Computed values

| crystal | symmetry | case | functional | remark | result | measured |
|---|---|---|---|---|---|---|
| CaNbO2S | P4/mmm | on the lattice of SrNbO2S | LDA | - | average DOS within approximately ±0.2 eV of the Fermi level 0.267 states/eV per atom; VRH shear modulus G 54.21 GPa; Young's modulus E in the Hill approximation 143.2 GPa; second-order elastic constant C11 318.3 GPa; second-order elastic constant C12 92.43 GPa; second-order elastic constant C13 40.74 GPa | - |
| CuGaP2Sr | I-4m2 | - | PBEsol | doubtful | average DOS within approximately ±0.2 eV of the Fermi level 0.064 states/eV per atom | - |
| MnNiSe2 | R3m | - | rev-vdW-DF2 | - | average DOS within approximately ±0.2 eV of the Fermi level 0.522 states/eV per atom; Fermi velocity averaged over the Fermi surface 3.419 10⁵ m/s; degree of spin polarisation around EF 46.25 %; largest on-site spin moment 3.178 μ_B | - |
| Pt3TeSSe4 | Cm | at 2 GPa | r2SCAN+D3(BJ) | - | average DOS within approximately ±0.2 eV of the Fermi level 0.169 states/eV per atom | - |
| AlCuPtRh | F-43m | at 6 GPa | r2SCAN | - | average DOS within approximately ±0.2 eV of the Fermi level 0.574 states/eV per atom; Fermi velocity averaged over the Fermi surface 4.583 10⁵ m/s | - |
| NbS4Se2Sn2 | P3m1 | - | PBEsol | - | average DOS within approximately ±0.2 eV of the Fermi level 0.279 states/eV per atom | - |
| HfO4V | R-3m | on the lattice of HfSnO4 | PBEsol | - | average DOS within approximately ±0.2 eV of the Fermi level 0.542 states/eV per atom; degree of spin polarisation around EF 100 %; largest on-site spin moment 1.149 μ_B | - |
| AsGaP2Sb2 | P3m1 | - | LDA | - | average DOS within approximately ±0.2 eV of the Fermi level 0.213 states/eV per atom | - |
| Co2Ni2PbGe | P3m1 | - | LDA | - | average DOS within approximately ±0.2 eV of the Fermi level 0.926 states/eV per atom | - |
| A15 Nb3Sn | - | - | LDA | doubtful: the average over energy may be far from the value at the Fermi level itself, and can even change the other way | average DOS within approximately ±0.2 eV of the Fermi level 1.491 states/eV per atom | - |
| C2Ge2PbSi3 | P3m1 | - | PBEsol | - | average DOS within approximately ±0.2 eV of the Fermi level 0.214 states/eV per atom | - |
| C2Mo3N2Nb | Pm | -1.6% biaxial strain in the (010) plane | LDA | - | average DOS within approximately ±0.2 eV of the Fermi level 0.263 states/eV per atom; E_strained − E_unstrained 13.95 meV per atom; mean in-plane stress σ∥ (positive = tensile) -13.66 GPa | - |
| TlSe | Pm-3m | - | LDA (VWN) | - | average DOS within approximately ±0.2 eV of the Fermi level 0.930 states/eV per atom; Fermi velocity averaged over the Fermi surface 5.000 10⁵ m/s | - |
| ordered Hf0.2Ti0.8N | Immm | at 16 GPa | PBE | - | average DOS within approximately ±0.2 eV of the Fermi level 0.386 states/eV per atom | - |
| SeTeZr | R3m | - | LDA (VWN) | doubtful | average DOS within approximately ±0.2 eV of the Fermi level 0.330 states/eV per atom | - |
| orthorhombic CuTe | - | - | rVV10 | - | average DOS within approximately ±0.2 eV of the Fermi level 0.349 states/eV per atom; Fermi velocity averaged over the Fermi surface 7.374 10⁵ m/s | - |
| HgMn | Pm-3m | on the lattice of MnZn | PBEsol | - | average DOS within approximately ±0.2 eV of the Fermi level 0.752 states/eV per atom; Fermi velocity averaged over the Fermi surface 2.804 10⁵ m/s; degree of spin polarisation around EF -60.35 %; second-order elastic constant C11 343.8 GPa; second-order elastic constant C12 391.0 GPa; second-order elastic constant C44 216.5 GPa | - |
| CaSb2Zn2 | P-3m1 | at 1 GPa | PBE | - | average DOS within approximately ±0.2 eV of the Fermi level 0.041 states/eV per atom | - |
| Ge2TaZr | Pmm2 | at 5 GPa | LDA | - | average DOS within approximately ±0.2 eV of the Fermi level 0.477 states/eV per atom | - |
| CNbTa | R3m | - | PBE | - | average DOS within approximately ±0.2 eV of the Fermi level 0.654 states/eV per atom; Fermi velocity averaged over the Fermi surface 3.742 10⁵ m/s | - |
| InNaO | P4/mmm | +2.4% biaxial strain in the (001) plane, other dimensions held | LDA | - | average DOS within approximately ±0.2 eV of the Fermi level 0.216 states/eV per atom; Fermi velocity averaged over the Fermi surface 5.501 10⁵ m/s; E_strained − E_unstrained 6.198 meV per atom; mean in-plane stress σ∥ (positive = tensile) 2.421 GPa | - |
| MoNbTe4 | - | sheet, on the lattice of MoReTe4 | PBEsol | - | average DOS within approximately ±0.2 eV of the Fermi level 0.783 states/eV per atom | - |
| BiMn | P63/mmc | - | revTPSS | - | average DOS within approximately ±0.2 eV of the Fermi level 0.472 states/eV per atom; Fermi velocity averaged over the Fermi surface 5.717 10⁵ m/s; degree of spin polarisation around EF 3.95 %; largest on-site spin moment 3.395 μ_B | ordered moment 3.9 μB (for Mn, at 5 K, by neutron diffraction, on a single crystal) |
| Mn3Co3Pt2 | P4mm | +2.4% uniaxial strain along [110], other dimensions held | PBE | not the ground state | average DOS within approximately ±0.2 eV of the Fermi level 0.909 states/eV per atom; degree of spin polarisation around EF -39.30 %; largest on-site spin moment 3.558 μ_B; E_strained − E_unstrained 6.002 meV per atom; axial stress under uniaxial loading (tensile positive) 5.611 GPa | - |
| Al6NbTi | C2/m | +1% biaxial strain in the (100) plane | rev-vdW-DF2 | - | average DOS within approximately ±0.2 eV of the Fermi level 0.345 states/eV per atom; E_strained − E_unstrained 2.885 meV per atom; mean in-plane stress σ∥ (positive = tensile) 2.735 GPa | - |
| CFe2S | Pmc21 | - | SCAN | - | average DOS within approximately ±0.2 eV of the Fermi level 0.291 states/eV per atom; degree of spin polarisation around EF -1.09 %; largest on-site spin moment 0.533 μ_B | - |
| CuInTe2 | C2/m | - | LDA (VWN) | - | average DOS within approximately ±0.2 eV of the Fermi level 0.666 states/eV per atom; Fermi velocity averaged over the Fermi surface 5.873 10⁵ m/s | - |
| Ag5CuSn2 | Immm | +1.6% biaxial strain in the (010) plane | PBE | - | average DOS within approximately ±0.2 eV of the Fermi level 0.332 states/eV per atom; E_strained − E_unstrained 2.290 meV per atom; mean in-plane stress σ∥ (positive = tensile) 1.135 GPa | - |
| Ta2TiN3 | P-6m2 | at 4 GPa | WC | - | average DOS within approximately ±0.2 eV of the Fermi level 0.404 states/eV per atom | - |
| ordered BaTiSe1.5Te1.5 | P-6m2 | on the lattice of Ba2Zr2Se3Te3 | PBE | - | average DOS within approximately ±0.2 eV of the Fermi level 0.427 states/eV per atom | - |
| ordered Hf1.5Zr1.5O | C2 | +1% biaxial strain in the (001) plane | PBEsol | - | average DOS within approximately ±0.2 eV of the Fermi level 0.653 states/eV per atom; E_strained − E_unstrained 2.761 meV per atom; mean in-plane stress σ∥ (positive = tensile) 2.720 GPa | - |
| ordered ZnS0.25Se0.75 | Pmm2 | at 4 GPa | LDA | doubtful: the average over energy may be far from the value at the Fermi level itself, and can even change the other way | average DOS within approximately ±0.2 eV of the Fermi level 0.221 states/eV per atom | - |